Zn$_{2}$GeSiAs$_{4}$ in #82 by PBEsol+SOC -> computed electronic band gap 0.53 eV
BaScSiF in #129 by v2-sregTM -> computed electronic band gap 0.74 eV
Ti$_{2}$Sn$_{3}$C$_{5}$ in #156 by DFT (LDA) -> computed electronic band gap 0.91 eV
WZ InP, +3% shear deformation between [11-20] and [0001] by DD-PBE0 -> computed electronic band gap 1.19 eV [measured: InP (P63mc): band gap = 1.42 eV (nanostructure, 300 K, photoluminescence)]
Sr$_{2}$Bi$_{2}$O$_{2}$Te$_{3}$ in #12 by HISS -> computed electronic band gap 1.47 eV
BeZn$_{3}$Te$_{4}$ in #156 by DFT-HSE06 -> computed electronic band gap 2.52 eV
Au2In2BiSb in R3m by DFT-PBEsol -> computed electronic band gap 0.00 eV
CoNiAgIr in #25 by DFT-HSE06 -> computed electronic band gap 0.00 eV
MoP$_{2}$ in #12 by BEEF-vdW -> computed electronic band gap 0.00 eV [measured: MoP2 (orthorhombic Cmc21): band gap = 0 eV (metallic, no gap)]
ordered Cd$_{0.8}$Mg$_{0.2}$Se in #119, with the lattice vectors of Cd$_{4}$MgS$_{5}$ by DFT (LDA) -> computed electronic band gap 1.01 eV
AuSnSb in #31, with the lattice vectors of NiSnSb by HSE12s -> computed electronic band gap 0.00 eV
CdPbF$_{6}$ in #148, with the lattice vectors of ZnPbF$_{6}$ by DFT (LDA) -> computed electronic band gap 2.54 eV
Si$_{4}$C$_{3}$Ge in #25, -1% (001) biaxial strain by DFT-HSE06 -> computed electronic band gap 0.00 eV
Cd$_{2}$HgZnSe$_{2}$S$_{2}$ in #25 by DFT-r2SCAN -> computed electronic band gap 0.84 eV
CsScGeBr6 in P312, +4.5% shear strain between [11-20] and [0001] by HISS+SOC -> computed electronic band gap 4.29 eV
HfSn$_{3}$S$_{3}$Se$_{5}$ in #156 by HLE17 -> computed electronic band gap 0.74 eV
ZnN6 in P21/c, +1.5% uniaxial strain along [010], other dimensions held by GAM -> computed electronic band gap 3.67 eV
V2CuC in R-3m by DFT (LDA) -> computed electronic band gap 0.00 eV
RhAg$_{2}$CuAl$_{4}$ in #156 by MS2 -> computed electronic band gap 0.00 eV
alpha-cristobalite SiO2 in P41212 by DFT-HSE06 -> computed electronic band gap 7.40 eV [measured: SiO2 (phase not stated): band gap = 9.0 eV (indirect)]
YTiAl4 in F-43m, on the lattice of YScAl4 by DFT-HSE06 -> computed electronic band gap 0.00 eV
SnSiO4 in Cmmm, at 10 GPa by DFT-HSE06 -> computed electronic band gap 4.72 eV
Pt$_{2}$PdAl in #127 by AM05 -> computed electronic band gap 0.00 eV
ZrSn$_{2}$S$_{3}$Se$_{3}$ in #156, with the lattice vectors of ZrPt$_{2}$S$_{3}$Se$_{3}$ by HSE06+D3(BJ) (remark: doubtful: the gap is so narrow that the bands may be crossed or inverted) -> computed electronic band gap 0.03 eV